DFT results

compound	symmetry	case	method	remark	calculated band gap [eV]	observed
RbBiF$_{4}$	R-3m, No. 166	-	HSE06 hybrid DFT	-	6.12	-
PdPtCl$_{6}$	P-1, No. 2	-	HSE06 hybrid DFT	-	1.25	-
DyBi2O4Br	P4/mmm	-	HSE06 hybrid DFT	4f levels left out	2.28	-
Rb$_{3}$Ta$_{2}$NCl$_{10}$	I4/mmm, No. 139	-	r2SCAN+rVV10	-	3.02	-
ThTe$_{2}$I$_{2}$	C2/m, No. 12	-	vdW-DF3-opt2	-	0.53	-
CaBeSi	P-6m2, No. 187	-	r2SCAN+rVV10	-	0.00	-
W$_{2}$MoPt	P2$_{1}$/m, No. 11	-	r2SCAN meta-GGA	-	0.00	-
MoSe$_{2}$O$_{7}$	C2, No. 5	-	r2SCAN+rVV10	-	2.85	-
CaCd(SeCN)$_{4}$	P-1, No. 2	-	HSE06 hybrid DFT	-	3.94	-
CsK$_{2}$As$_{7}$P$_{4}$	P-1, No. 2	-	HSE06 hybrid DFT	-	2.02	-
calcium magnesium nitride (CaMg$_{2}$N$_{2}$)	P-3m1, No. 164	-	r2SCAN meta-GGA	-	2.77	band gap = 3.25 eV (powder, optical reflectance)
rhombohedral LaGaO3	R-3c	-	HSE06 hybrid DFT	-	5.49	LaGaO3 (Pnma): band gap = 4.4 eV
BaGa2GeSe6	P1	-	HSE06 hybrid DFT	-	2.86	BaGa2GeSe6 (R3): band gap = 2.81 eV
CuI$_{7}$	Cm, No. 8	-	r2SCAN+rVV10	-	0.34	-
niobium pentoxide (Nb$_{2}$O$_{5}$)	C2, No. 5	-	HSE06 hybrid DFT	-	2.61	Nb2O5 (phase not stated): band gap = 3.4 eV (approximate)
O3-NaScO$_{2}$	-	-	DD-r2SCANH	-	7.26	-
Sr2Pt2In	C2/c	-	r2SCAN meta-GGA	-	0.00	-
CuGa$_{2}$Te$_{3}$I	Cm, No. 8	-	HSE06 hybrid DFT	-	1.32	-
FeOCl-type titanium nitride bromide	-	start: r²SCAN	GW (G₀W₀@r2SCAN)	-	1.43	-
potassium trichloride (KCl$_{3}$)	Pa-3, No. 205	-	DD-r2SCANH	-	5.71	-
NaTaWO$_{6}$	R3, No. 146	-	HSE06 hybrid DFT	-	3.55	-
KTlCl$_{2}$	P4/mmm, No. 123	-	HSE06 hybrid DFT	-	4.39	-
Cs$_{2}$PoO$_{3}$	P2$_{1}$/c, No. 14	-	an optimally tuned hybrid with spin-orbit coupling	-	5.25	-
PdGaAl	Pnma, No. 62	-	r2SCAN meta-GGA	-	0.00	-